Calculated properties

With MEAM (force field), we obtain for rhombohedral PdNi4 (R-3m, #166) (remark: without LO-TO splitting) a maximum zone-center phonon frequency (no LO-TO splitting) of 293 cm^-1. With EAM (force field), we obtain for tetragonal Fe3Co2Al (P4/mmm, #123) (remark: without LO-TO splitting) a maximum zone-center phonon frequency (no LO-TO splitting) of 295 cm^-1. Calculations on rhombohedral CdInAlO4 (R3m, #160) with PBEsol (remark: without LO-TO splitting) yield a maximum zone-center phonon frequency (no LO-TO splitting) of 672 cm^-1. Calculations on MgGeO3 (C2/m) with PBEsol (remark: without LO-TO splitting) yield a maximum zone-center phonon frequency (no LO-TO splitting) of 836 cm^-1. In experiments on MgGeO3 (R-3), the highest zone-centre phonon is 722 cm⁻¹ (powder, Raman and infrared spectroscopy). With PBE, we obtain for orthorhombic VWGe2Si2 (Cmmm, #65) (remark: without LO-TO splitting) a maximum zone-center phonon frequency (no LO-TO splitting) of 384 cm^-1. Calculations on rhombohedral InBP2 (R3m, #160) with MACE-MPA-0 (machine-learned potential) (remark: without LO-TO splitting) yield a maximum zone-center phonon frequency (no LO-TO splitting) of 596 cm^-1. Calculations on rhombohedral ordered In0.8Al0.2Sb (R3m, #160) with PET-OMat-S (machine-learned potential) (remark: without LO-TO splitting) yield a maximum zone-center phonon frequency (no LO-TO splitting) of 293 cm^-1. Calculations on In4GaAs5 (R3m) with SevenNet-l3i5 (machine-learned potential) (remark: without LO-TO splitting) yield a maximum zone-center phonon frequency (no LO-TO splitting) of 219 cm^-1. Experimentally, In0.8Ga0.2As (alloy, F-43m) has a highest zone-centre phonon of 250 cm⁻¹ (far-infrared reflectivity). With PET-MAD-S 1.6 (machine-learned potential), we obtain for Ba4BiSb (I4mm) (remark: without LO-TO splitting) a maximum zone-center phonon frequency (no LO-TO splitting) of 106 cm^-1. With MACE-MPA-0+D3(BJ) (machine-learned potential), we obtain for Mg2LaTaO6 (R-3) (remark: without LO-TO splitting) a maximum zone-center phonon frequency (no LO-TO splitting) of 754 cm^-1. With PET-MAD-S 1.6+D3(BJ) (machine-learned potential), we obtain for orthorhombic SrCa2F6 (Immm, #71) (remark: without LO-TO splitting) a maximum zone-center phonon frequency (no LO-TO splitting) of 368 cm^-1. Calculations on Cd4HgSSe4 (R3m) with PET-OMat-S (machine-learned potential) (remark: without LO-TO splitting) yield a maximum zone-center phonon frequency (no LO-TO splitting) of 255 cm^-1.